Within MACE-MPA-0 (machine-learned potential), rhombohedral bismuth ferrite (R3c, #161) (ε_biax = +2.4% in the (0001) plane) is found to have a volume per atom of 14 Å3/atom. When unstrained BiFeO3 (R3c) is measured, the volume is 12.48 Å³/atom (diffraction).
Within PET-MAD-S 1.6 (machine-learned potential), Ga₃Zr (I4/mmm, #139) is found to have a volume per atom of 17 Å3/atom. In experiments on Ga3Zr (I4/mmm), the volume is 17.21 Å³/atom (diffraction).
Cu₃Co (Pmm2, #25) was studied in PET-OMat-S (machine-learned potential) (remark: without LO-TO splitting), where its top zone-centre optical mode equals 260 1/cm.
palladium ditelluride (P3̄m1, #164) was studied in rev-vdW-DF2, where its ΔEf equals -0.3 eV atom⁻¹. Measurements on PdTe2 (P-3m1) find a formation enthalpy of -75.75 kJ/mol, or -0.2617 eV/atom (298.15 K, solution calorimetry).
A nanosheet of ordered Si₀.₅Ge₀.₅SSe was studied in MS2, where its valence band maximum below the vacuum level equals 6.2 eV.
Within PBEsol, KLaHf2O6 (Amm2) (at 4 GPa) (remark: doubtful) is found to have a reciprocal of the direction-averaged inverse hole effective mass of 1.293 m_0.
Within LDA, ordered Zr₀.₂₅Hf₀.₇₅Si (Pmmm, #47) is found to have a DOS near EF (about ±0.2 eV) of 0.431 states/eV per atom.
Ga7AlAs8 (Cm) (-1% biaxial strain in the (100) plane) was studied in PBE, where its electron effective mass equals 0.03 m_0.
Within PBEsol, ordered CsSn₀.₅Ge₀.₅Br₁.₅Cl₁.₅ (Pmmm, #47) is found to have a d_max from Cl to its first coordination shell of 2.760 Å.
ScVHg (I4mm) was studied in PET-OMat-S (machine-learned potential) (remark: not the ground state), where its elastic modulus C44 equals 60.09 GPa, its ν_VRH equals 0.337, its longitudinal wave velocity of the polycrystalline aggregate equals 3.972 km s⁻¹, its isotropic aggregate VS equals 1.968 km s⁻¹ and its Debye temperature derived from elastic moduli equals 245.7 K.
silica (Cc, #9) (-3.6% [010] uniaxial strain, lateral dimensions fixed) was studied in PET-OMat-S (machine-learned potential), where its strain energy equals 4.394 meV/atom and its axial stress under uniaxial loading (tensile positive) equals -2.490 GPa.
Within PET-OMat-S (machine-learned potential), vacancy-ordered double perovskite Cs2SnBr6 (Fm-3m) is found to have a volume per atom of 40 Å3/atom.
Within PBE+D3(BJ), aluminum monosulfide (P6₃mc, #186) (using the GaS cell parameters) is found to have a reciprocal of the direction-averaged inverse hole effective mass of 0.563 m_0.
CsBr (Pm-3m) (on the lattice of TlBr) was studied in r2SCAN, where its calculated band gap Eg equals 5.0 eV. Measurements on unstrained CsBr (CsCl type, Pm-3m) find a band gap of 7.3 eV (mostly low-temperature values).
GeSc2Se2Te2 (R-3m) was studied in PBEsol, where its DOS near EF (about ±0.2 eV) equals 0.824 states/eV per atom.
Within LDA, ordered Na₂S₀.₅Se₀.₅ (P4/mmm, #123) (+2% biaxial strain in (001), no Poisson relaxation) is found to have a calculated band gap Eg of 2.0 eV.
MgZn3Cd2O6 (Cm) (-1% biaxial strain in the (100) plane) was studied in PBE, where its electron effective mass equals 0.13 m_0.
Within MACE-MPA-0 (machine-learned potential), ordered SrHf₀.₅Ti₀.₅O₃ (I4/m, #87) (ε_biax = +3% in the (110) plane) is found to have a volume per atom of 14 Å3/atom.
A sheet of NbSSe (+2% biaxial strain in its plane) was studied in PBEsol (remark: without LO-TO splitting), where its top zone-centre optical mode equals 357 1/cm.
Pd3Ni5Si8 (Pm) was studied in PBE, where its ΔEf equals -0.5 eV atom⁻¹.
Within HSE06, a sheet of SnTe is found to have an electron affinity of 4.0 eV.
Within HSE06@PBE, SnSiO4 (C2221) (-1% biaxial strain in the (001) plane) is found to have a calculated minimum direct energy gap of 4.845 eV.
Within CHGNet 0.3.0 (machine-learned potential), CaF2-type cobalt disilicide is found to have a volume per atom of 13 Å3/atom. Measurements on CoSi2 (Fm-3m) find a volume of 12.87 Å³/atom (diffraction).
Within PBEsol, CrW₂Ta₂Hf (C2/m, #12) is found to have a DOS near EF (about ±0.2 eV) of 0.466 states/eV per atom.
A nanosheet of SnZrSe₄ (using the TiSnSe₄ cell parameters) was studied in PBE+SOC, where its calculated band gap Eg equals 0.0 eV.
D022 TiAl3 (I4/mmm) was studied in PBE, where its bulk modulus B equals 106 GPa. In experiments on TiAl3 (I4/mmm), the bulk modulus is 105.6 GPa (tI8, polycrystal, average of single-crystal constants).
Within HSEsol, CuVI₂F (P2/m, #10) is found to have a calculated band gap Eg of 1.4 eV.
ordered In₀.₈Ga₀.₂Sb₀.₄As₀.₆ (R3m, #160) was studied in vdW-DF-C09, where its volume per atom equals 30 Å3/atom.
Within LAK, Ru₂TiNbO₈ (P2/m, #10) is found to have a calculated band gap Eg of 0.0 eV.
Within PBEsol, Al₅GaP₆ (Cm, #8) is found to have a volume per atom of 20 Å3/atom.
Within r2SCAN+rVV10, FeMnC₂O₆ (R3̄, #148) is found to have a ΔEf of -1.6 eV atom⁻¹.
Within PET-OMAD-S (machine-learned potential), MoHfLi₂O₆ (R3, #146) is found to have a lowest q = 0 optical phonon frequency ν_opt (minus sign if imaginary) of 142.4 1/cm.